We ran r2SCAN on a (100) slab of zinc(II) oxide (ZnO) (~11 Å thick, outermost Zn replaced by Cu) (remark: doubtful: a missing or small moment may come from starting with too little spin, or none) and found that its work function is 5.75 eV.
When the (101) MoCo surface (P4/mmm, #123) (slab thickness = 4.3 Å) is calculated with PBEsol, the work function is 4.95 eV.
We ran rev-vdW-DF2 on an atomically thin sheet of 1T'-molybdenum(IV) telluride (2-layer) and found that its work function is 4.72 eV. As measured, MoTe2 (1T' (monoclinic), P21/m) has a work function of 4.5 eV (film, UPS).
When a (001) slab of ordered Hf0.5Zr0.5Si (~12 Å thick, indexed on the ordered crystal's axes, outermost Zr replaced by Sc) is calculated with PBE, the work function is 3.13 eV.
When the (10-10) AuCuSn2 surface (P-3m1, #164) (slab thickness = 14.7 Å) is calculated with PBEsol, the work function is 4.33 eV.
When the (001) surface of PdSe2 (Pa-3) (12.2 Å film) is calculated with LDA, the work function is 5.09 eV. As measured, PdSe2 (puckered pentagonal layered, Pbca) has a work function of 4.88 eV (film, 20 layers, Kelvin probe force microscopy).
When an atomically thin sheet of titanium(IV) sulfide (TiS2) (P-3m1, #164) (2-layer) is calculated with PBE+D3(BJ), the work function is 5.80 eV.
We ran PBEsol on a (110) film of CoTi (about 12 Å thick, with Al for the outermost Ti) and found that its work function is 4.81 eV.
When the (001) surface of CaGe (Cmcm) (15.7 Å film) is calculated with PBE, the work function is 3.29 eV.
When an atomically thin sheet of MoPI (P63mc, #186) (2-layer) is calculated with PBE+D3(BJ) (remark: doubtful), the work function is 5.18 eV.
When the (10-10) NbCu surface (P63/mmc, #194) (slab thickness = 3.4 Å) is calculated with PBE, the work function is 2.60 eV.
We ran PBEsol on the (100) MnP-type nickel monosilicide surface (slab thickness = 10.1 Å) and found that its work function is 4.87 eV. Measurements on NiSi (Pnma) find a work function of 4.84 eV (approximate value).
We ran r2SCAN+SOC on the (10-10) surface of PtTe2 (P-3m1) (10.5 Å film) and found that its work function is 4.92 eV. In experiments on PtTe2 (1T, P-3m1), the work function is 4.65 eV (single crystal, (001) face, ultraviolet photoelectron spectroscopy).
When a (010) film of ZrTiSi2 (about 14 Å thick (on the ordered crystal's own axes), with Ta for the outermost Zr) is calculated with PBEsol, the work function is 3.59 eV.
We ran PBE on the (010) surface of TiNbSi4 (Amm2) (7.0 Å film) and found that its work function is 4.65 eV.
We ran PBEsol on the (11-20) TiNbAlC surface (P-6m2, #187) (slab thickness = 4.6 Å) and found that its work function is 3.77 eV.